[SCAN] AgIn (P4mm, no. 99), relaxed from P4mm (remark: doubtful): density of states within about 0.2 eV of the Fermi level = 0.377 states/eV per atom
[SevenNet-l3i5 (machine-learned potential)] Ta2MnPt9 (P4/mmm): formation energy = -0.6 eV per atom
[DFT (r2SCAN)] ordered Ge₀.₈Sn₀.₂Se₀.₄Te₀.₆ (R3m, no. 160): density = 5.841 g/cm³, mean distance to the nearest neighbour = 2.793 Å, lattice constant a = 4.139 Å, lattice constant c = 54.61 Å, mean distance from the Ge site to its 6 nearest neighbours = 2.976 Å
[DFT (r2SCAN)] C₅FeSe₅ (C2/c, no. 15): mean electron effective mass = 3.13 electron masses
[TASK] Be₂CuScTe₄ (I4̄2m, no. 121), in the Be₂CuGaTe₄ lattice: mean electron effective mass = 0.47 electron masses
[OFR2] F₆MgZr (P4/mmm, no. 123), +2.4% biaxial strain parallel to (001), zero out-of-plane strain: energy relative to the unstrained cell = 14.09 meV/atom, mean in-plane stress, positive in tension = 5.379 GPa
[DFT (LDA)] Pd₈Ta (I4/mmm, no. 139): formation energy = -0.3 eV per atom
[PET-OMat-S (machine-learned potential)] beta-Si₂U, +3% biaxial strain parallel to (101̄0), zero out-of-plane strain: lowest optical phonon at the zone centre (negative if imaginary) = 136.0 cm⁻¹
[DFT (LDA)] HgPb₃S₅Zn (R3m, no. 160): hole mass (harmonic mean over directions) = 0.335 m_e
[DFT (PBEsol)] GaMn₂Ti (P4/mmm, no. 123) (remark: doubtful): net magnetic moment = 0.7 μB per atom
[DFT (LDA)] Ga₅Mn₄Ni (P4/mmm, no. 123): net magnetic moment = 1.0 μB per atom
[PET-OMat-S (machine-learned potential)] S₅Sn₆ (C2/m, no. 12): formation energy = -0.3 eV per atom
[optB86b-vdW] NiCu7 (I4/mmm): formation energy = 0.0 eV per atom
[MS0] CrNi₆Pb (P4/mmm, no. 123): net magnetic moment = 0.7 μB per atom
[DFT (PBEsol)] MnFeCo6Ga4 (I4/mmm): formation energy = -0.2 eV per atom
[DFT (LDA)] hexagonal close-packed Al: elastic constant C13 = 58.49 GPa, elastic constant C33 = 126.8 GPa, elastic constant C44 = 15.91 GPa, Poisson's ratio (Hill average) = 0.362, longitudinal speed of sound in a polycrystal = 6.482 km/s, transverse speed of sound in a polycrystal = 3.018 km/s [measured: Al (Fm-3m): Poisson's ratio 0.34 (bulk), longitudinal speed of sound 6300 m/s (mean value), transverse speed of sound 3.04 km/s (polycrystal, 295 K)]